At the TM level, trigonal InGa5P5As [P3m1, #156] shows a hole mass (harmonic mean over directions) of 0.260 m_e.
At the r²SCAN+D3(BJ) level, rhombohedral ScAs3S6 [R3m, #160] shows a hole mass (harmonic mean over directions) of 0.934 m_e.
According to N12, monoclinic Be2Pb2PAs3 [C2, #5] has a density of states within about 0.4 eV of the Fermi level of 0.087 states/eV per atom.
At the HISS level, Y2Sc4In2PN [I4/mmm] shows a computed band gap of 0.0 eV.
According to optB88-vdW, cinnabar HgTe ((11-20)-plane biaxial strain: +1%) has a volume of 33 Å³/atom. In the lab, unstrained HgTe (F-43m) shows a volume of 34.01 Å³/atom (diffraction).
At the HSE06 hybrid DFT level, tetragonal Pt5Au [P4/mmm, #123] (external pressure of 5 GPa) shows a volume of 15 Å³/atom.
According to PET-OMat-S (machine-learned potential), SrFeCoSi2 [I-4m2] (+2.25% biaxial strain in the (001) plane) has an energy relative to the unstrained cell of 10.95 meV/atom and a mean in-plane stress, positive in tension of 4.510 GPa.
According to DFT-LDA, trigonal B3GaN4 [P3m1, #156] has an energy of formation of -1.1 eV/atom.
At the GGA-PBEsol level, trigonal AgHgBiF6 [P3, #143] shows a volume of 13 Å³/atom.
According to r²SCAN+D3(BJ)-ATM, HfSc3Ta4Ga4 [I4mm] (-4.5% uniaxial strain along [100]) has a computed band gap of 0.0 eV.
According to GGA-PBEsol, hexagonal Fe3Ni [P6_3/mmc, #194] (remark: not the ground state) has a net moment of 0.8 μB/atom.
According to HSE06 hybrid DFT, wurtzite ZnS [P63mc] (-2.4% uniaxial strain along [11-20], other dimensions held) has a computed smallest direct gap of 3.318 eV. In the lab, unstrained ZnS (2H, P63mc) shows a band gap of 3.89 eV.
At the PBEsol+DMFT level, rhombohedral LiCuF2 [R-3m, #166] shows a largest lasting moment of a d shell in the paramagnet of 0.000 μB and a largest instantaneous moment of a d shell of 0.358 μB.
According to GGA-PBEsol, tetragonal Ca3STe2 [I4/mmm, #139] has an elastic constant C13 of 16.37 GPa, an elastic constant C33 of 103.0 GPa, an elastic constant C44 of 21.91 GPa, a Poisson's ratio (Hill average) of 0.233, a longitudinal speed of sound in a polycrystal of 4.562 km/s and a transverse speed of sound in a polycrystal of 2.690 km/s.
At the r²SCAN+SOC level, cubic Cu4SnBi [F-43m, #216] shows a volume of 16 Å³/atom.
According to HSE06 hybrid DFT, WGa3 [Pmm2] has a density of states within about 0.2 eV of the Fermi level of 0.266 states/eV per atom and a mean Fermi velocity of 6.368 10⁵ m/s.
According to DFT-LDA, HgPbSSe [P63mc] (remark: without LO-TO splitting) has a top optical phonon of 230 cm-1.
According to GGA-PBEsol, monoclinic Cu4Zr2Se5S [Cm, #8] has a volume of 20 Å³/atom.
According to MACE-MPA-0 (machine-learned potential), Cu4SnSiS6 [Cm] has a shear modulus (Hill average) of 25.47 GPa, a Young's modulus (Hill average) of 67.62 GPa, a highest zone-centre vibration of the computed cell of 465.1 cm⁻¹, an energy of mixing from Cu2SiS3 and Cu2SnS3 in the Cmc21 structure of 6.014 meV/atom, a Poisson's ratio (Hill average) of 0.328 and a longitudinal speed of sound in a polycrystal of 4.810 km/s.
At the HSE06 hybrid DFT level, orthorhombic CaCdZn2S4 [Amm2, #38] shows a computed smallest direct gap of 2.635 eV.
At the MACE-MPA-0 (machine-learned potential) level, AcHgO6I [P312] shows a volume of 16 Å³/atom.
At the AM05+SOC level, cubic HfCu3 [Pm-3m, #221] shows a density of states within about 0.2 eV of the Fermi level of 1.024 states/eV per atom.
According to MACE-MPA-0 (machine-learned potential), rhombohedral InGa4As2P3 [R3m, #160] has a bulk modulus of 70 GPa.
According to GLLB-SC, rhombohedral SrPdF6 [R-3, #148] (remark: doubtful) has a hole mass (harmonic mean over directions) of 4.561 m_e.